DFT results

Formula & Space group & System & Method & Volume per atom [Å³/atom] & experimental value \\
\hline
Ta2NbWRu2 & #65 & pressurized to 10 GPa & DFT-r2SCAN & 16 & - \\
Ba$_2$CaMgC$_4$O$_{12}$ & Pm & - & DFT-PBEsol & 13 & - \\
aluminum monotelluride & Fm-3m & +1.5% uniaxial strain along [001] & DFT-r2SCAN & 25 & - \\
ZrTiPbO2 & Cmcm & - & DFT-r2SCAN & 16 & - \\
LaAlF6 & R-3 & - & AM05 & 18 & - \\
CaSc$_2$Au$_3$ & P4/mmm & - & DFT (LDA) & 20 & - \\
Lu2C3N6 & R-3c & +1.6% uniaxial strain along [1-100] & PET-OMAD-S (machine-learned potential) & 15 & unstrained Lu2C3N6 (R-3c): volume 15.13 Å³/atom (293 K, diffraction) \\
PdAu$_7$ & Fm-3m & - & DFT-HSE06 & 17 & - \\
Hf$_2$Zr$_2$CN$_3$ & P-3m1 & - & WC & 12 & - \\
baddeleyite titanium dioxide & - & - & MACE-MPA-0 (machine-learned potential) & 10 & volume 8.68 Å³/atom (diffraction) \\
SrPd2As2 & I4/mmm & - & DFT-r2SCAN & 20 & - \\
K$_3$ZnF$_6$ & P-1 & -1.5% biaxial strain in the (001) plane & DFT-r2SCAN & 16 & - \\
TaNS & R-3m & - & optPBE-vdW & 16 & - \\
K$_2$TlInCl$_8$ & I-4 & at 1 GPa & DFT-PBEsol & 28 & - \\
Ba3SrBe2As4 & Cm & - & DFT-HSE06 & 30 & - \\
InGaPAs & Pmc2$_1$ & - & DFT-r2SCAN & 24 & - \\